Calculated properties

Ga6P4SbAs in Cm / rVV10 / computed direct band gap: 0.653 eV
MgSiN2 in P3m1 / HSE06 / computed direct band gap: 2.881 eV [measured: MgSiN2 (Pna21): smallest direct gap 6.35 eV (film, optical transmittance)]
defect chalcopyrite CdAl2S4, under 2 GPa pressure / PBEsol / computed direct band gap: 2.948 eV [measured: CdAl2S4 (tetragonal, I-4) at ambient pressure: band gap 4.2 eV (approximate)]
Al4NPAs2 in R3m, under 3 GPa pressure / B3LYP / computed direct band gap: 0.929 eV
BaSrIn2O5 in Cc, under uniaxial strain of +0.5% in the [100] direction / r2SCAN / computed direct band gap: 1.473 eV
PbSi4C7 in P-6 / HSE06@PBE / computed direct band gap: 0.745 eV
YAlO3 in R32 / HSE06 / computed direct band gap: 6.042 eV
SnSi3C4 in P3m1, +1.5% equibiaxial strain in (0001) / HSE06@PBE / computed direct band gap: 3.650 eV
SnGe9Si6 in P3m1, under uniaxial strain of +1% in the [0001] direction / GFN1-xTB (tight binding) (remark: doubtful: the gap is so narrow that the bands may be crossed or inverted) / computed direct band gap: 0.183 eV
cubic CsPbF3 in Pm-3m, -1.5% equibiaxial strain in (001) / HSE06@PBE / computed direct band gap: 3.431 eV
ScCdInO4 in R3m, at 2.5 GPa / HSE06 / computed direct band gap: 2.772 eV
tetragonal BiOBr in P4/nmm, +0.75% uniaxial strain along [100] / LDA / computed direct band gap: 2.183 eV [measured: unstrained BiOBr (P4/nmm): smallest direct gap 3.0 eV (293 K, optical absorption)]
Janus SnSSe in P3m1, +1% biaxial strain in the (0001) plane, other dimensions held / PBE0 / computed direct band gap: 2.402 eV
MoO3, free-standing 2D crystal, biaxially strained in plane by +0.75% / PBEsol / computed direct band gap: 2.663 eV
MoSTe in R3m, under biaxial strain of +3% in the (0001) plane, other dimensions fixed / PBE+D3(BJ) / computed direct band gap: 1.183 eV
Bi2OSeTe in R3m / LDA / computed direct band gap: 1.091 eV